Simulation summary

## Co3Fe2Ni5 in No. 123
SevenNet-0 (machine-learned potential) results
remark: without LO-TO splitting
highest phonon wavenumber at q = 0 (without LO–TO splitting): 281 cm⁻¹

## β′-AgZn
optB88-vdW results
remark: without LO-TO splitting
highest phonon wavenumber at q = 0 (without LO–TO splitting): 142 cm⁻¹

## VCr2N3 in No. 187
GGA-PBEsol results
ρ: 6.784 g/cc
nearest-neighbor distance averaged over all atoms: 2.011 Å
unit cell dimension a: 2.677 Å
c-axis length: 7.770 Å
average nearest-neighbor distance at the 6-coordinate Cr site: 2.007 Å

## InGaAlAs3 in No. 156
PBEsol+D3 results
formation energy: -0.3 eV atom⁻¹

## zinc-blende AlP in F-43m, +1% biaxial strain in the (001) plane
GGA-PBEsol results
elastic strain energy: 1.573 meV atom⁻¹
mean biaxial stress (tension positive): 1.220 GPa

## ordered In0.25Ga0.75P in No. 160, +1.2% uniaxial strain parallel to [1-100]
LDA results
average volume per atom: 21 Å³ per atom

## zinc-blende aluminium nitride, -2% (111) biaxial strain
GGA-PBEsol results
calculated minimum direct energy gap: 4.251 eV
lab value: AlN (F-43m): smallest direct gap 5.93 eV (film, spectroscopic ellipsometry)

## ordered Si0.5Sn0.5 in No. 156
LDA results
lowest ω_opt(Γ) (< 0 if imaginary): 50.69 cm⁻¹

## BiSb in Fm-3m
LDA results
average volume per atom: 31 Å³ per atom

## ordered CuIn0.5Al0.5O2 in No. 164
GGA-PBE results
calculated minimum direct energy gap: 1.218 eV

## wurtzite AlSb in P63mc, +1% biaxial strain in the (10-10) plane
HSE06@PBE results
calculated minimum direct energy gap: 1.469 eV
lab value: unstrained AlSb (zincblende, F-43m): smallest direct gap 2.2 eV (300 K)

## Ba3SrO4 in Pm-3m, +3% uniaxial strain along [001]
MACE-MPA-0 (machine-learned potential) results
average volume per atom: 21 Å³ per atom

## BiNbP2I2 in No. 10
LDA results
D(E) averaged from about 0.2 eV below to about 0.2 eV above EF: 0.471 states/eV per atom

## ThCr2Si2-type BaRu2As2, -0.75% (001) biaxial strain
GGA-PBE results
D(E) averaged from about 0.2 eV below to about 0.2 eV above EF: 0.387 states/eV per atom
elastic strain energy: 1.315 meV atom⁻¹
mean biaxial stress (tension positive): -1.206 GPa

## Ni2MnFe in P4/mmm
GGA-PBE results
formation energy: 0.0 eV atom⁻¹

## NaPSeTe in No. 156
PET-OMAD-S+D3(BJ) (machine-learned potential) results
remark: without LO-TO splitting
highest phonon wavenumber at q = 0 (without LO–TO splitting): 368 cm⁻¹

## Y4ZrNi25 in Cmmm
GGA-PBE results
largest on-site spin moment: 0.410 Bohr magnetons

## ordered Sr0.5Ba0.5ZrO3 in No. 123
r2SCAN+rVV10 results
remark: doubtful: it includes the strain energy of another functional's geometry
ΔE relative to the Amm2 configuration: 1.723 meV atom⁻¹

## In4AsN3 in No. 215, +1.5% uniaxial strain parallel to [001]
CHGNet 0.3.0 (machine-learned potential) results
elastic strain energy: 0.314 meV atom⁻¹
axial stress under uniaxial loading (tensile positive): 0.331 GPa

## PNbC2 in No. 186, P = 1 GPa
LDA results
D(E) averaged from about 0.2 eV below to about 0.2 eV above EF: 0.549 states/eV per atom

## nickelous oxide, 2D sheet, fixed SnO cell
GGA-PBE results
D(E) averaged from about 0.4 eV below to about 0.4 eV above EF: 0.874 states/eV per atom
degree of spin polarisation around EF: -47.57 %
largest on-site spin moment: 0.914 Bohr magnetons

## Li6AsO5Cl in No. 216
GGA-PBEsol results
remark: without LO-TO splitting
highest phonon wavenumber at q = 0 (without LO–TO splitting): 812 cm⁻¹

## Sc2BN3 in No. 164
GGA-PBEsol results
remark: doubtful: the cell is unstable against strain in DFT
elastic tensor component C11: 176.9 GPa
elastic tensor component C12: 407.0 GPa
elastic tensor component C13: 125.3 GPa
elastic tensor component C33: 479.5 GPa
elastic tensor component C44: -19.70 GPa

## Sr2HfRuO6 in I4/m
GGA-PBEsol results
average volume per atom: 13 Å³ per atom

## perite (PbBiO2Cl), strained +4.5% in shear between [010] and [001]
GGA-PBE results
nearest-neighbor distance averaged over all atoms: 2.484 Å
shortest center-to-vertex distance in the Bi coordination polyhedron: 2.241 Å
longest Bi bond length in the first coordination shell: 2.254 Å

## NbCoAl2 in No. 123, ferromagnetic (110) planes stacked antiferromagnetically
GGA-PBEsol results
ρ: 6.038 g/cc
nearest-neighbor distance averaged over all atoms: 2.713 Å

## B13Ge2 in No. 166
PET-OMAD-S (machine-learned potential) results
lowest ω_opt(Γ) (< 0 if imaginary): -186.1 cm⁻¹

## Sr2ZrGeO6 in No. 25
PBE+D3(BJ) results
average volume per atom: 13 Å³ per atom

## 15R-ZnS in R3m, -3% biaxial strain in the (0001) plane, other dimensions held
GGA-PBE results
average electron effective mass: 0.18 m₀
lab value: unstrained ZnS (F-43m): electron mass 0.2 m_e (infrared cyclotron resonance in pulsed fields)

## ordered W0.5Mo0.5O2 in No. 8
LDA results
reciprocal of the direction-averaged inverse hole effective mass: 0.462 m₀

## carbon in No. 227, -1% uniaxial strain parallel to [001]
LCBOP (force field) results
average volume per atom: 6 Å³ per atom
lab value: unstrained C (Fd-3m): volume 5.67 Å³/atom (diffraction)

## PbSnSTe in No. 160, -1.5% (0001) biaxial strain, out-of-plane dimension fixed
LDA results
elastic strain energy: 5.112 meV atom⁻¹
mean biaxial stress (tension positive): -2.055 GPa